First-principles data

According to DFT-r2SCAN, NaAgZnCl4 [Imma] has a V/N of 23.1 A^3/atom.
At the DFT-r2SCAN level, AuNiPt6 [No. 123] shows a V/N of 15.1 A^3/atom.
At the r2SCAN+rVV10 level, Tl2Bi2NpS6 [C2/m] shows a V/N of 28.6 A^3/atom.
At the r2SCAN+rVV10 level, C7H5MgNO5 [No. 14] shows a V/N of 9.6 A^3/atom.
According to DFT-r2SCAN, Pd5Zn4Zr [No. 123] has a V/N of 14.8 A^3/atom.
According to DFT-r2SCAN, HNa2PZn [No. 11] has a V/N of 16.9 A^3/atom.
According to r2SCAN+rVV10, IrPdSe6 [No. 2] has a V/N of 23.1 A^3/atom.
According to r2SCAN+rVV10, C15H10Cl3NO2 [P-1] has a V/N of 11.0 A^3/atom.
As measured, O7STeTh (P21/c) has a volume of 13.85 Å³/atom (100 K, diffraction). According to DFT-r2SCAN, O7STeTh [No. 14] has a V/N of 14.6 A^3/atom.
According to DFT-r2SCAN, SbSnV6 [No. 38] has a V/N of 15.5 A^3/atom.
According to DFT-r2SCAN, AlAu5Pd6 [No. 65] has a V/N of 15.9 A^3/atom.
At the DFT-r2SCAN level, BaIn2Sr8 [No. 12] shows a V/N of 48.6 A^3/atom.